Calculated properties

At the r2SCAN level, Ni in Fm-3m shows a net magnetic moment μ of 0.71 μ_B/atom. In experiments on it, the saturation moment per atom is 0.6 μB (fcc).
According to r2SCAN, a free-standing 2D crystal of Pb2CrWTe6 has a WF of 4.94 eV.
At the PBE level, Cd2SnO4 in Fd-3m shows a mean atomic volume of 14.3 Å³ per atom. Measurements on Cd2SnO4 (Pbam) find a volume of 12.51 Å³/atom (diffraction).
According to PBE+D3, In2AlAs2Sb in Imm2 (-1% uniaxial strain along [001]) has a mean atomic volume of 28.8 Å³ per atom.
According to PBEsol, Ni3Ag3Sn2 in Pm (+3% biaxial strain in the (001) plane) has an a-axis lattice constant of 5.542 Å, a cell parameter along the b axis of 4.382 Å, a lattice constant c of 5.314 Å, a density of 9.695 g/cm³, a mean distance to the closest neighbouring atom of 2.614 Å and a d_min(Ag–first shell) of 2.594 Å.
At the PW91 level, sphalerite-type CdTe (uniaxial strain ∥ [001]: +1.6%) shows a strain energy E_s of 0.675 meV atom⁻¹ and a uniaxial stress σ (positive in tension) of 0.384 GPa.
According to LAK, BiSbSe2Te in R3m has a calculated E_g (direct) of 0.710 eV. In the lab, BiSbSe2Te (alloy, R-3m) shows a band gap of 0.16 eV (300 K, onset of infrared transmittance).
According to WC, ScMn2AlC in P4/mmm (FM spin arrangement) has a density of states within about 0.4 eV of the Fermi energy of 0.731 states/eV per atom, a DOS spin polarization near E_F of -12.99 % and a maximum spin magnetic moment on a single atom of 1.294 μB.
At the PBEsol level, a sheet of Pt3SeS5 (remark: doubtful) shows an electron affinity χ of 4.66 eV.
At the r2SCAN level, CsLuTi2O6 in Amm2 shows a maximum distance from Cs to its first-shell neighbors of 3.098 Å.
According to PBEsol, V2NbW2C5 in R-3m (10 GPa) has a mean atomic volume of 9.6 Å³ per atom.
According to PBE, Tl2Te5 in I4/m has a lowest q = 0 optical phonon frequency ν_opt (minus sign if imaginary) of 20.52 cm-1.
According to PBE, VSn2 in Fddd (uniaxial strain ∥ [010]: +1.6%) has a density of states within about 0.4 eV of the Fermi energy of 0.694 states/eV per atom.
According to PBEsol, Pb3Cd2Se5 in C2/m (ε_biax = +1% in the (001) plane) has a strain energy E_s of 1.564 meV atom⁻¹ and a ⟨σ_∥⟩ (tension positive) of 1.042 GPa.
According to PET-MAD-S 1.6 (machine-learned potential), W3Re in P2/m (+2% biaxial strain in the (001) plane, other dimensions held) has a strain energy E_s of 20.80 meV atom⁻¹ and a ⟨σ_∥⟩ (tension positive) of 10.31 GPa.
According to PBE, NbTi2Mo3N6 in P3m1 (at 5 GPa) has an a-axis lattice constant of 2.983 Å, a lattice constant c of 15.41 Å, a density of 7.838 g/cm³, a mean distance to the closest neighbouring atom of 2.126 Å, a d_min(Ti–first shell) of 2.066 Å and a maximum distance from Ti to its first-shell neighbors of 2.111 Å.
At the CHGNet 0.3.0 (machine-learned potential) level, Li2TaNbO6 in R3 (+2% biaxial strain in the (0001) plane) shows a mean atomic volume of 11.3 Å³ per atom.
According to HSE03, a sheet of Sb6STe8 has a calculated E_g (direct) of 1.085 eV.
According to PBEsol, TiNbGe2Si2 in C2 has a d_min(Ti–first shell) of 2.597 Å and a maximum distance from Ti to its first-shell neighbors of 3.285 Å.
At the LDA level, Pb2ZnCl6 in I4/mmm shows a CBM effective mass of 0.34 m_e.
According to PBEsol, RuRhAl2 in Fm-3m has a mean atomic volume of 13.1 Å³ per atom.
At the Stillinger-Weber (force field) level, Zn3SeTe2 in C222 shows a mean atomic volume of 26.5 Å³ per atom.
According to MACE-MPA-0 (machine-learned potential), AlB3P4 in P-43m has an enthalpy of formation of -0.23 eV atom⁻¹.
At the PBE level, GeSi5C6 in P3m1 shows an a-axis lattice constant of 3.122 Å, a lattice constant c of 15.32 Å, a density of 3.661 g/cm³, a mean distance to the closest neighbouring atom of 1.903 Å, a d_min(C–first shell) of 1.883 Å and a maximum distance from C to its first-shell neighbors of 2.004 Å.